Computed values

rev-vdW-DF2 run on CdCl2-type CoCl2 (R-3m) finished: volume per atom = 20.0 Å3/atom [experimental value: volume = 21.09 Å³/atom (diffraction)]
r2SCAN run on ordered In0.4Ga0.6Sb (R3m, rhombohedral) finished: volume per atom = 31.4 Å3/atom
revPBE run on rock-salt CTa (Fm-3m, cubic) finished: electronic DOS in a window of about ±0.2 eV centered on the Fermi energy = 0.322 states/eV per atom, avg. Fermi velocity v_F = 9.470 10⁵ m/s
PBEsol run on TiNi4As2 (P42/mnm), +1.5% uniaxial strain along [110] finished: electronic DOS in a window of about ±0.4 eV centered on the Fermi energy = 0.813 states/eV per atom, strain energy per atom = 1.444 meV/atom, tension-positive uniaxial stress = 2.450 GPa
PBEsol run on O6Pb2SnTi (Pmm2, orthorhombic), [100], [001] shear strain component = +6.75% finished: strain energy per atom = 8.265 meV/atom, shear stress = 2.799 GPa
PBEsol run on B2NP (P-4m2, tetragonal), -2.4% equibiaxial strain in (001) finished: unit-cell parameter a = 2.817 Å, c-axis lattice parameter = 4.181 Å, density ρ = 3.334 g/cm3, mean NN distance = 1.704 Å, shortest N–neighbor distance in the first coordination shell = 1.647 Å, d_max from N to its first coordination shell = 1.647 Å
PBEsol run on Ge2O6SnZr (R3m, rhombohedral), at 6 GPa finished: unit-cell parameter a = 5.707 Å, c-axis lattice parameter = 14.13 Å, density ρ = 5.639 g/cm3, mean NN distance = 1.990 Å, shortest Sn–neighbor distance in the first coordination shell = 1.993 Å, d_max from Sn to its first coordination shell = 2.116 Å
PBE run on MoTaW2 (Cmm2, orthorhombic), using the TiTaW2 cell parameters finished: electronic DOS in a window of about ±0.2 eV centered on the Fermi energy = 0.406 states/eV per atom, avg. Fermi velocity v_F = 6.979 10⁵ m/s
SCAN run on Ge2S5SbSc, 2D sheet, isotropic in-plane strain of +1.5% (remark: doubtful) finished: electron affinity = 5.77 eV
PET-MAD-S 1.6 (machine-learned potential) run on H2KO3PTe (Cm, monoclinic), ε_[010] = -1.2%, uniaxial finished: strain energy per atom = 0.306 meV/atom, tension-positive uniaxial stress = -0.481 GPa
PBE+D3(BJ) run on HfSnSe4 (C2/m), +3.6% biaxial strain in the (100) plane finished: d_max from Sn to its first coordination shell = 2.842 Å, out-of-plane strain ε_⊥ for the (100) orientation = -2.847 %
GW (G0W0@PBE) run on HfO4Si (Cmmm, orthorhombic), at 1.5 GPa finished: calculated direct band gap = 3.778 eV
GLLB-SC run on ordered AlP0.5Sb0.5 (R3m, rhombohedral), ε_[0001] = -1%, uniaxial finished: hole effective mass m_h* harmonically averaged over directions = 0.258 mₑ
PBE+U run on FeCoC2O6 (R-3), -2.4% biaxial strain in the (0001) plane finished: magnetic moment = 0.70 μB/atom
PET-OMat-S (machine-learned potential) run on defect chalcopyrite Al2Se4Zn, ε_[001] = -3%, uniaxial finished: volume per atom = 24.7 Å3/atom [experimental value: unstrained Al2Se4Zn (I-4): volume = 23.58 Å³/atom (diffraction)]
MACE-MPA-0 (machine-learned potential) run on GeN2Zn (P3m1, trigonal), using the ZnSiN2 cell parameters finished: lowest optical-branch frequency at the BZ center (negative for an imaginary mode) = 109.6 cm^-1
PBE run on Ga6InSb7 (R3m, rhombohedral) finished: heat of formation = -0.14 eV/atom
PBE run on Ruddlesden-Popper O4Sr2Ti finished: density ρ = 4.900 g/cm3, mean NN distance = 2.123 Å, unit-cell parameter a = 3.921 Å, c-axis lattice parameter = 12.65 Å, ⟨d⟩ from the Ti site to its 6 NNs = 1.974 Å [experimental value: density = 4.7 g/cm³, a = 3.886, c = 12.592 Å (tetragonal layered perovskite, reference powder diffraction card, X-ray diffraction)]
LAK run on tausonite (O3SrTi), -1.5% equibiaxial strain in (001) finished: volume per atom = 12.0 Å3/atom [experimental value: unstrained O3SrTi (Pm-3m): volume = 11.91 Å³/atom (diffraction)]
r2SCAN run on CuO (P6_3/mmc, hexagonal) (remark: doubtful) finished: electronic DOS in a window of about ±0.4 eV centered on the Fermi energy = 0.844 states/eV per atom
MACE-MPA-0 (machine-learned potential) run on Cd6S3SeTe2 (Pmm2) finished: bulk elastic modulus = 42 GPa
PBEsol run on Co2NiSi6 (P-3m1, trigonal), (0001) plane strained biaxially by -1.5%, remaining dimensions unchanged (remark: doubtful) finished: strain energy per atom = 8.171 meV/atom
r2SCAN run on GaN3ScY (P3m1, trigonal) finished: hole effective mass m_h* harmonically averaged over directions = 0.680 mₑ
MACE-MPA-0 (machine-learned potential) run on CoNi2Ru2Si10 (R3m, rhombohedral), at 12 GPa finished: volume per atom = 13.2 Å3/atom
PET-MAD-S 1.6 (machine-learned potential) run on Ge2N4Si (P2_1/m, monoclinic), [001], [010] shear strain component = +2.25% finished: strain energy per atom = 1.524 meV/atom, shear stress = 1.869 GPa
PBEsol run on ordered CdS0.75Se0.25 (P3m1, trigonal) finished: volume per atom = 25.5 Å3/atom
PBE run on InLiSe (P4/mmm, tetragonal) finished: electronic DOS in a window of about ±0.2 eV centered on the Fermi energy = 0.364 states/eV per atom, G_VRH = 11.97 GPa, Hill-averaged Young's modulus = 30.82 GPa, elastic constant C11 = 48.20 GPa, elastic constant C12 = 13.49 GPa, elastic constant C13 = -1.07 GPa
r2SCAN run on CrLiRu2 (Fm-3m, cubic), +1% equibiaxial strain in (001) finished: volume per atom = 12.3 Å3/atom
PW91 run on ordered MnS0.5Te0.5 (P3m1, trigonal), using the Cd2STe cell parameters finished: calculated E_gap = 0.00 eV
r2SCAN run on Cr3N8Nb2Ti3 (Pm, monoclinic) finished: magnetic moment = 0.40 μB/atom
rSCAN run on zinc-blende InP (F-43m) finished: heat of formation = -0.38 eV/atom [experimental value: formation enthalpy = -88.7 kJ/mol (298 K)]
WC run on AlInO5Zn2 (P6_3/mmc, hexagonal), +2% equibiaxial strain in (0001) finished: volume per atom = 11.7 Å3/atom